Compound & Symmetry & System & Theory & Remark & Result & experiment \\
\hline
tetragonal InNaO & P4/mmm & - & LDA & doubtful: it includes the strain energy of another functional's geometry & energy of formation -1.06 eV/atom & - \\
monoclinic ScTaAlAs & Pm & - & PBEsol & - & density of states within about 0.4 eV of the Fermi level 0.366 states/eV per atom & - \\
hexagonal diamond Si & - & - & PBEsol & - & volume 20.1 Å³/atom & Si (Fd-3m): volume 20.02 Å³/atom (diffraction) \\
orthorhombic Sn$_{2}$GeSiO$_{8}$ & Cmmm & - & r2SCAN & - & hole mass (harmonic mean over directions) 1.396 m_e & - \\
HfTiNb2C2N2 & P3m1 & 2 + 2 superlattice & r2SCAN & - & density of states within about 0.4 eV of the Fermi level 0.229 states/eV per atom & - \\
monoclinic Mg$_{3}$In$_{3}$SiGe & Pm & 1 + 1 superlattice & PET-MAD-S 1.6 (machine-learned potential) & - & energy of formation 0.04 eV/atom & - \\
monoclinic InGa$_{2}$AlAs$_{2}$P$_{2}$ & Pm & 1 + 1 superlattice & PBEsol & - & hole mass (harmonic mean over directions) 0.149 m_e & - \\
orthorhombic FeCoPt$_{3}$PdNi$_{2}$ & Pmm2 & 1 + 1 superlattice & EAM (force field) & - & volume 12.8 Å³/atom & - \\